- ZnPbGeSe4 (space group I-4): DFT (PBEsol) volume 29 Å³/atom
- ordered Mg0.375Zn0.625S0.125Se0.875 (space group Pm): DFT (PBE) hole mass (harmonic mean over directions) 0.348 m_e
- cadmium sulfide (CdS) (space group P63mc), -0.5% biaxial strain in the (10-10) plane: DFT-LDA electron effective mass 0.10 m_e [measured: unstrained CdS (phase not stated): electron mass 0.21 m_e (weighted average over directions)]
- Fe3Co3AsP2 (space group Pm): MACE-MPA-0 (machine-learned potential) volume 11 Å³/atom
- ordered In0.75Ga0.25Te (space group P3m1): PBE0@PBE computed band gap 1.3 eV
- Al2Ga5YO12 (space group R3): GFN1-xTB (tight binding) shear modulus (Hill average) 27.14 GPa, Young's modulus (Hill average) 75.99 GPa, elastic constant C11 196.0 GPa, elastic constant C12 128.9 GPa, elastic constant C13 74.96 GPa, elastic constant C33 197.8 GPa
- Al8Fe4Zr (space group I4/mmm), no spin: DFT (PBEsol) lattice constant a 8.471 Å, lattice constant c 4.927 Å, density 4.982 g/cm³, mean distance to the nearest neighbour 2.523 Å [measured: Al8Fe4Zr (I4/mmm): a = 8.631, c = 5.015 Å]
- SnPbCu2S5 (space group P3m1), at 1 GPa: rev-vdW-DF2 volume 19 Å³/atom
- PbSiGe2 (space group Pmm2), +1.6% uniaxial strain along [100]: TPSS density of states within about 0.2 eV of the Fermi level 0.068 states/eV per atom
- Ni3Cu2Al5 (space group P4/mmm): SCAN computed band gap 0.0 eV
- ordered Mg7Al0.5Ga0.5 (space group Amm2), +3% shear strain between [100] and [001]: DFT (PBEsol) mean distance to the nearest neighbour 3.039 Å, shortest distance from Ga to its first shell of neighbours 2.998 Å, longest distance from Ga to its first shell of neighbours 3.174 Å
- barium zirconium sulfide (BaZrS3) (space group Pnma), on the lattice of BaZrSe3: DFT (PBEsol) computed smallest direct gap 0.773 eV [measured: unstrained BaZrS3 (Pnma): band gap 1.92 eV (single crystal, 295 K, band-to-band photoluminescence)]